First-principles data

When Si2GeO6 in C2 is calculated with DFT (LDA), the calculated band gap is 4.71 eV.
We ran DFT-HSE06 on a (11$\bar{2}$0) slab of ZrNb$_3$Al$_2$C$_2$ in P3m1 (7.8 Å thick layer) and found that its calculated band gap is 0.00 eV.
We ran DFT-HSE06 on Pd$_2$CuSn in Pmmm and found that its calculated band gap is 0.00 eV.
When Mo$_2$P$_3$As in Cm is calculated with DFT-HSE06, the calculated band gap is 0.00 eV.
We ran DFT-HSE06 on the (10-10) surface of Mg6In2Ga in P-62m (6.9 Å film) and found that its calculated band gap is 0.00 eV.
When a (100) slab of Cs$_2$TcBr$_4$I$_2$ in I4/mmm (15.5 Å thick layer) is calculated with DFT-HSE06, the calculated band gap is 0.00 eV.
We ran DFT-HSE06 on a (100)-oriented film of BiAlO$_3$ (~8 Å thick, indexed on the ordered crystal's axes) and found that its calculated band gap is 3.53 eV.
When an atomically thin sheet of titanium disulfide in R3m (N = 5 layers) is calculated with HSE06+D3(BJ), the calculated band gap is 0.70 eV. When TiS2 (P-3m1) is measured, the band gap is 1.0 eV (film, 1 layer, ARPES).
We ran DFT-HSE06 on the (100) surface of CdIn2GeAs4 in I-42m (15.1 Å film) and found that its calculated band gap is 0.00 eV.
We ran DFT-r2SCAN on a (100) slab of WFeIr$_2$ in I4/mmm (3.8 Å thick layer) and found that its calculated band gap is 0.00 eV.
We ran vdW-DF2 on TiVCrMn in P4mm and found that its calculated band gap is 0.00 eV.
When a (111) slab of L12-ordered CrPt$_3$ (6.7 Å thick layer) is calculated with DFT-HSE06, the calculated band gap is 0.00 eV.